monoclinic ReMoS₄ (Pm) was studied in r2SCAN+D3(BJ), where its calculated widest gap in the density of states around E_F equals 0.330 eV and its calculated E_gap (HOMO-LUMO) equals 0.284 eV.

Within HSE06 hybrid DFT, Ge_Ga in tetragonal Al₃Ga₂InP₆ (P-4m2) (1/4 substitution) is found to have a calculated widest gap in the density of states around E_F of 1.545 eV and a calculated E_gap (HOMO-LUMO) of 0.000 eV.

Ga_Sn in monoclinic ordered Si₀.₅Ge₀.₄Sn₀.₁ (Cm) (1/5 substitution) was studied in AK13, where its calculated widest gap in the density of states around E_F equals 1.038 eV and its calculated E_gap (HOMO-LUMO) equals 0.000 eV.

P_Sb (site 2 of 4) in orthorhombic ordered In₀.₈Al₀.₂As₀.₂Sb₀.₈ (Imm2) (1/12 substitution) was studied in HSE06 hybrid DFT, where its calculated widest gap in the density of states around E_F equals 0.565 eV and its calculated E_gap (HOMO-LUMO) equals 0.565 eV.

Bi_Hf in monoclinic Pt₂SnHfSe₈ (P2/m) (1/4 substitution) was studied in HSE06+D3(BJ), where its calculated widest gap in the density of states around E_F equals 0.349 eV and its calculated E_gap (HOMO-LUMO) equals 0.000 eV.

Te_P in orthorhombic Cu₃PSe₄ (Pmn2₁) (1/4 substitution) was studied in r2SCAN+SOC, where its calculated widest gap in the density of states around E_F equals 0.329 eV and its calculated E_gap (HOMO-LUMO) equals 0.000 eV. Measurements on undoped Cu3PSe4 (Pmn21) find a band gap of 1.4 eV (powder, 295 K, diffuse reflectance).

monoclinic HgSn₂Se₃ (C2/c) was studied in revM11 (remark: doubtful), where its calculated widest gap in the density of states around E_F equals 4.948 eV and its calculated E_gap (HOMO-LUMO) equals 4.948 eV.

Se_O (site 1 of 4) in monoclinic Ti₂HfMgO₇ (C2) (1/21 substitution) was studied in HSE06 hybrid DFT, where its calculated widest gap in the density of states around E_F equals 3.899 eV and its calculated E_gap (HOMO-LUMO) equals 3.899 eV.

Within DD-r2SCANH, In substituting for Y in tetragonal YNbO4 (I41/a) (1 in 8) is found to have a calculated widest gap in the density of states around E_F of 5.981 eV and a calculated E_gap (HOMO-LUMO) of 5.981 eV. Measurements on undoped YNbO4 (C2/c) find a band gap of 4.4 eV (transmittance).

Within HSE06 hybrid DFT, Pb_Rh in rhombohedral RhKTe₂ (R-3m) (1/7 substitution) is found to have a calculated widest gap in the density of states around E_F of 0.781 eV and a calculated E_gap (HOMO-LUMO) of 0.000 eV.

Within HSE06 hybrid DFT, HgZnS2 (P-4m2) is found to have a calculated widest gap in the density of states around E_F of 1.542 eV and a calculated E_gap (HOMO-LUMO) of 1.542 eV.

AlB6N7 (C2) was studied in GFN1-xTB (tight binding), where its calculated widest gap in the density of states around E_F equals 5.431 eV and its calculated E_gap (HOMO-LUMO) equals 5.431 eV.